{"compound": "ordered GaP₀.₅Sb₀.₅", "space_group": "F4̄3m", "method": "PET-MAD-S 1.6 (machine-learned potential)", "formation energy per atom [eV atom⁻¹]": -0.29}
{"compound": "Ti2WSi2Ge4", "space_group": "C2", "system": "+2.4% uniaxial strain along [010], other dimensions held", "method": "r2SCAN", "mean nearest-neighbour distance [Å]": 2.603, "shortest bond length from W to its first coordination sphere [Å]": 2.604, "longest W–X distance (X = first-shell neighbor) [Å]": 2.877}
{"compound": "β-Cl₂Mg", "space_group": "P3̄m1", "method": "PBE+D3(BJ)", "remark": "without LO-TO splitting", "top zone-centre optical mode [cm⁻¹]": 349}
{"compound": "TaNbO4", "system": "sheet", "method": "PBEsol", "density of states within about 0.2 eV of the Fermi energy [states/eV per atom]": 0.555}
{"compound": "AgCu₂Sb", "space_group": "F4̄3m", "system": "at 2 GPa", "method": "LDA", "volume per atom [A^3/atom]": 15.4}
{"compound": "Sc2ZnGeO6", "space_group": "P-6m2", "method": "RPBE", "calculated bandgap [eV]": 0.37}
{"compound": "ordered Sn₂.₅Ge₀.₅C₂", "space_group": "Imm2", "method": "PBEsol+D3(BJ)", "remark": "doubtful: it includes the strain energy of another functional's geometry", "formation energy per atom [eV atom⁻¹]": 0.69}
{"compound": "CsCl-type CoSi", "space_group": "Pm-3m", "method": "rSCAN", "net spin moment [μB per atom]": 0.45}
{"compound": "NbTiAl10", "space_group": "P312", "method": "PBEsol", "formation energy per atom [eV atom⁻¹]": -0.20}
{"compound": "HfSi₆TaV", "space_group": "P2", "method": "MACE-MPA-0 (machine-learned potential)", "Voigt–Reuss–Hill shear modulus [GPa]": 122.5, "VRH Young's modulus [GPa]": 302.3, "ν (Hill average)": 0.234, "vL (polycrystal) [km/s]": 6.914, "polycrystalline transverse sound velocity [km/s]": 4.077, "Debye temperature from elastic wave velocities [K]": 551.7}
{"compound": "CuO₄Zn₃", "space_group": "Cm", "method": "LDA", "remark": "doubtful: it includes the strain energy of another functional's geometry", "formation energy per atom [eV atom⁻¹]": -1.34}
{"compound": "Al₂La₃O₉Ti", "space_group": "Cmmm", "method": "PBEsol", "remark": "doubtful", "largest local spin magnetic moment μ_spin [μ_B]": 0.615}
{"compound": "SSe₈TeZn₁₀", "space_group": "Cm", "system": "-1% biaxial strain in the (001) plane", "method": "PET-MAD-S 1.6 (machine-learned potential)", "E_strain [meV atom⁻¹]": 1.722, "average of the two in-plane principal stresses (tension taken as positive) [GPa]": -1.211}
{"compound": "MnTe", "space_group": "P63/mmc", "system": "+3.38% shear strain between [0001] and [11-20]", "method": "rSCAN", "net spin moment [μB per atom]": 0.00}
{"compound": "B₂HfTa", "space_group": "P4/mmm", "method": "rev-vdW-DF2", "volume per atom [A^3/atom]": 12.9}
{"compound": "AlInS₃", "space_group": "Cm", "method": "vdW-DF-cx", "hole effective mass mh* harmonically averaged over directions [mₑ]": 0.744}
{"compound": "Se₂Zr", "space_group": "P3̄m1", "system": "-2% uniaxial strain along [1-100]", "method": "LDA", "E_strain [meV atom⁻¹]": 3.379, "uniaxial normal stress (compression negative) [GPa]": -2.215}
{"compound": "ordered Mg₀.₅Cd₀.₅Te", "space_group": "P3m1", "system": "at 8 GPa", "method": "PBEsol", "volume per atom [A^3/atom]": 29.2}
{"compound": "CsNS", "space_group": "Amm2", "method": "r2SCAN", "formation energy per atom [eV atom⁻¹]": 0.01}
{"compound": "SnTaTe₄", "space_group": "P6̄m2", "system": "+3% shear strain between [11-20] and [0001]", "method": "rev-vdW-DF2", "density of states within about 0.2 eV of the Fermi energy [states/eV per atom]": 0.837, "E_strain [meV atom⁻¹]": 0.152, "shear stress σs [GPa]": 0.060}
{"compound": "GeSSb₂Te₃", "system": "freestanding sheet", "method": "r2SCAN", "remark": "doubtful: the k-points may have missed a band edge, or a crossing of bands", "hole effective mass mh* harmonically averaged over directions [mₑ]": 0.241}
{"compound": "1T-PtSe₂", "space_group": "P3̄m1", "system": "+1.2% biaxial strain in the (0001) plane", "method": "vdW-DF-C09", "volume per atom [A^3/atom]": 20.7, "experimental value": "unstrained PtSe2 (P-3m1): volume 20.18 Å³/atom (diffraction)"}
{"compound": "Ge₂HfSi₂Ti", "space_group": "C2", "method": "PET-OMat-S (machine-learned potential)", "bulk modulus B [GPa]": 121}
{"compound": "AuCu₂Ti", "space_group": "P4/mmm", "system": "-3% biaxial strain in the (001) plane", "method": "MACE-MPA-0 (machine-learned potential)", "volume per atom [A^3/atom]": 14.5}
{"compound": "Th5Sb3", "space_group": "P63/mcm", "method": "r2SCAN", "ρ [g/cm3]": 10.28, "mean nearest-neighbour distance [Å]": 3.193, "lattice constant a [Å]": 9.407, "c [Å]": 6.433, "mean Sb-site bond distance (CN = 11) [Å]": 3.429}
{"compound": "Bi₄GeTe₇", "space_group": "P3̄m1", "method": "HSE06@PBE", "calculated Eg^dir [eV]": 0.649, "experimental value": "band gap 0.17 eV (layered, alternating Bi2Te3 quintuple and GeBi2Te4 septuple layers, PbBi4Te7 type, single crystal, 23 K, ARPES)"}
{"compound": "TlSe-type InKS₂", "system": "on the lattice of TlInS2", "method": "PBEsol", "remark": "without LO-TO splitting", "top zone-centre optical mode [cm⁻¹]": 335}
{"compound": "Mn3GaN", "space_group": "Pm-3m", "system": "spins ferromagnetic", "method": "PBEsol", "formation energy per atom [eV atom⁻¹]": -0.43}
{"compound": "AlAsMn₂Sc", "space_group": "I4mm", "system": "no spin", "method": "LDA", "density of states within about 0.4 eV of the Fermi energy [states/eV per atom]": 1.413, "E − EFM (FM-initialized reference) [meV per Mn atom]": 194.1}
{"compound": "Zr2Ta3", "space_group": "R-3m", "method": "EAM (force field)", "elastic stiffness constant C44 [GPa]": 49.11}
{"compound": "Ta2Al3C4", "space_group": "P63/mmc", "method": "PBEsol", "volume per atom [A^3/atom]": 11.1}
{"compound": "GeSiSn", "space_group": "P3̄m1", "method": "PET-OMAD-S (machine-learned potential)", "volume per atom [A^3/atom]": 25.3}